First-principles data

GGA-PBEsol run on AgInAt4 in I-4 (remark: without LO-TO splitting) finished: maximum zone-center phonon frequency (no LO-TO splitting) = 151 cm-1
GGA-PBEsol run on GaAlN2 in Pmmn, at 2 GPa (remark: without LO-TO splitting) finished: maximum zone-center phonon frequency (no LO-TO splitting) = 682 cm-1
GGA-PBEsol run on MgHfCoGa in F-43m, at the lattice parameters of MgHfRhGa (remark: without LO-TO splitting) finished: maximum zone-center phonon frequency (no LO-TO splitting) = 264 cm-1
optB88-vdW run on Mo3In in P4/mmm (remark: without LO-TO splitting) finished: maximum zone-center phonon frequency (no LO-TO splitting) = 258 cm-1
LDA run on rock-salt scandium monoselenide in Fm-3m, (110)-plane biaxial strain: +0.75% (remark: without LO-TO splitting) finished: maximum zone-center phonon frequency (no LO-TO splitting) = 258 cm-1
r²SCAN run on AlIn3N2PAs in P1 (remark: without LO-TO splitting) finished: maximum zone-center phonon frequency (no LO-TO splitting) = 649 cm-1
GGA-PBEsol run on barium orthosilicate (Ba2SiO4) in I4/mmm (remark: without LO-TO splitting) finished: maximum zone-center phonon frequency (no LO-TO splitting) = 671 cm-1; vs lab value: Ba2SiO4 (Pnma): highest zone-centre phonon 910 cm⁻¹ (powder, Raman)
HSE06 run on LaFe2C2 in I4/mmm, +4.5% biaxial strain in (001), no Poisson relaxation (remark: without LO-TO splitting) finished: maximum zone-center phonon frequency (no LO-TO splitting) = 558 cm-1
GGA-PBEsol run on Ca3Pb6BiSb2 in C2/m, on the lattice of Ca3In6BiSb2 (remark: without LO-TO splitting) finished: maximum zone-center phonon frequency (no LO-TO splitting) = 194 cm-1
r²SCAN run on scheelite-type hafnium silicate in I41/a, (110)-plane biaxial strain: -1.2% (remark: without LO-TO splitting) finished: maximum zone-center phonon frequency (no LO-TO splitting) = 923 cm-1; vs lab value: unstrained HfSiO4 (I41/amd): highest zone-centre phonon 1018 cm⁻¹ (Raman spectroscopy)
GGA-PBEsol run on ordered CdS0.5Se0.5 in I41/amd, (001)-plane biaxial strain: -0.75% (remark: without LO-TO splitting) finished: maximum zone-center phonon frequency (no LO-TO splitting) = 235 cm-1
GGA-PBEsol run on BaCaIr2Ge6 in Amm2, at p = 3 GPa (remark: without LO-TO splitting) finished: maximum zone-center phonon frequency (no LO-TO splitting) = 266 cm-1
r²SCAN run on W2Ta in Cmmm (remark: without LO-TO splitting) finished: maximum zone-center phonon frequency (no LO-TO splitting) = 212 cm-1
GGA-PBEsol run on La5YAu4In2 in I4mm (remark: without LO-TO splitting) finished: maximum zone-center phonon frequency (no LO-TO splitting) = 146 cm-1
SevenNet-0 (machine-learned potential) run on YbNi4Cd in F-43m, (111)-plane biaxial strain: -1% (remark: without LO-TO splitting) finished: maximum zone-center phonon frequency (no LO-TO splitting) = 275 cm-1
HSEsol run on TaRhIrAl in Pmmm (remark: without LO-TO splitting) finished: maximum zone-center phonon frequency (no LO-TO splitting) = 330 cm-1
LDA run on SnGe4Si in Imm2 (remark: without LO-TO splitting) finished: maximum zone-center phonon frequency (no LO-TO splitting) = 380 cm-1
HSE06 run on In4N3Sb in Pm (remark: without LO-TO splitting) finished: maximum zone-center phonon frequency (no LO-TO splitting) = 538 cm-1
PET-OMat-S (machine-learned potential) run on aluminum monoxycarbide (Al2CO) in I-42d (remark: without LO-TO splitting) finished: maximum zone-center phonon frequency (no LO-TO splitting) = 786 cm-1
r²SCAN run on Nb5Pb in Cmmm (remark: without LO-TO splitting) finished: maximum zone-center phonon frequency (no LO-TO splitting) = 233 cm-1
r²SCAN run on silver diphosphide (AgP2) in P21/c (remark: without LO-TO splitting) finished: maximum zone-center phonon frequency (no LO-TO splitting) = 473 cm-1
r²SCAN run on Ga2S2Te in I41md, +1.5% biaxial strain in (110), no Poisson relaxation (remark: without LO-TO splitting) finished: maximum zone-center phonon frequency (no LO-TO splitting) = 375 cm-1
PET-OMat-S (machine-learned potential) run on Ta5Ru in C2/m (remark: without LO-TO splitting) finished: maximum zone-center phonon frequency (no LO-TO splitting) = 193 cm-1
HSE06 run on LaMgNi2Ga2 in P-3m1, at p = 3 GPa (remark: without LO-TO splitting) finished: maximum zone-center phonon frequency (no LO-TO splitting) = 318 cm-1
r²SCAN run on Ca2HgP2 in I4/mmm (remark: without LO-TO splitting) finished: maximum zone-center phonon frequency (no LO-TO splitting) = 357 cm-1
PET-OMat-S (machine-learned potential) run on KYTe2 in P-3m1 (remark: without LO-TO splitting) finished: maximum zone-center phonon frequency (no LO-TO splitting) = 182 cm-1
r²SCAN run on LaAuGa6 in P4/mmm, (100)-plane biaxial strain: +1% (remark: without LO-TO splitting) finished: maximum zone-center phonon frequency (no LO-TO splitting) = 246 cm-1
GGA-PBEsol run on Sc3Zn2Ga in P-3m1, (0001)-plane biaxial strain: -0.8% (remark: without LO-TO splitting) finished: maximum zone-center phonon frequency (no LO-TO splitting) = 244 cm-1
vdW-DF run on BiGeTe2 in R-3m (remark: without LO-TO splitting) finished: maximum zone-center phonon frequency (no LO-TO splitting) = 132 cm-1
PET-MAD-S 1.6 (machine-learned potential) run on α-TiPd (remark: without LO-TO splitting) finished: maximum zone-center phonon frequency (no LO-TO splitting) = 245 cm-1
HSE06 run on HfIr2Cu in P4/mmm (remark: without LO-TO splitting) finished: maximum zone-center phonon frequency (no LO-TO splitting) = 206 cm-1
GGA-PBEsol run on Al2Se5 in I4/m (remark: without LO-TO splitting) finished: maximum zone-center phonon frequency (no LO-TO splitting) = 400 cm-1